Calculated properties

copper indium gallium sulfide Cu2InGaS4 (space group I-42m, No. 121) | r²SCAN | atomic volume: 19.8 Å³/atom
zircon-type CaCrO4 | r2SCAN+U | atomic volume: 13.6 Å³/atom [lab value: volume 13.89 Å³/atom (diffraction)]
barium calcium silicide BaCaSi (space group Pnma, No. 62) | r²SCAN | atomic volume: 33.1 Å³/atom
KBa2CrNbReO9 (space group P3m1, No. 156) | r²SCAN | atomic volume: 12.7 Å³/atom
GeSiO(PO4)2 (space group P1, No. 1) | r²SCAN | atomic volume: 13.3 Å³/atom
SnGeSi2 (space group I2_12_12_1, No. 24) | r²SCAN | atomic volume: 24.0 Å³/atom
palladium silicide Pd2Si (space group P-62m, No. 189) | GGA-PBEsol | atomic volume: 13.9 Å³/atom [lab value: volume 13.94 Å³/atom (diffraction)]
Ag3Au3Ge4Si6P12 (space group R3m, No. 160) | r²SCAN | atomic volume: 18.9 Å³/atom
yttrium bismuth aluminum oxide YBiAl2O6 (space group Pmc2_1, No. 26) | r²SCAN | atomic volume: 10.5 Å³/atom
strontium tantalum sulfide SrTaS3 (space group Pnma, No. 62) | GGA-PBEsol | atomic volume: 20.2 Å³/atom
copper oxide CuO (space group C2/c, No. 15) | r2SCAN+U | atomic volume: 10.1 Å³/atom [lab value: CuO (Cc): volume 10.19 Å³/atom (diffraction)]
MgSnO2F2 (space group Pmma, No. 51) | r²SCAN | atomic volume: 11.7 Å³/atom
Ca-Ni compound Ca2Ni (space group Pnma, No. 62) | r²SCAN | atomic volume: 29.0 Å³/atom
barium tungsten telluride BaW6Te6 (space group P-6, No. 174) | r2SCAN+rVV10 | atomic volume: 27.5 Å³/atom
Tl2MnTeO6 (space group P-31c) | r²SCAN | atomic volume: 17.4 Å³/atom
Li5Ni2Si2 (space group P-3m1) | r²SCAN | atomic volume: 12.8 Å³/atom
magnesium iron hydride MgFeH3 (space group Pm-3m, No. 221) | r²SCAN | atomic volume: 7.1 Å³/atom
Sc3ZrON3 (space group P4mm) | r²SCAN | atomic volume: 11.5 Å³/atom
Ru4Os5Ga3Al3Si9 (space group P-1, No. 2) | GGA-PBEsol | atomic volume: 14.0 Å³/atom
ScC (space group Pmmn) | r²SCAN | atomic volume: 12.5 Å³/atom
copper selenide Cu2Se3 (space group Fdd2, No. 43) | r2SCAN+rVV10 | atomic volume: 20.3 Å³/atom
Ca3Lu2Ta2Mo3O20 (space group P2/c, No. 13) | HSE | atomic volume: 12.6 Å³/atom
Pd3S (space group Cmcm) | GGA-PBEsol | atomic volume: 15.2 Å³/atom
LaRh2Be3 (space group P6/mmm) | DFT-LDA | atomic volume: 13.9 Å³/atom